Calculated properties

* niobium(IV) telluride (#227): r²SCAN+rVV10 volume per atom 27.1 Å^3/atom [expt.: NbTe2 (C2/m): volume = 26.20 Å³/atom (diffraction)]
* TaB (Cmcm): r2SCAN volume per atom 11.2 Å^3/atom [expt.: volume = 11.21 Å³/atom (diffraction)]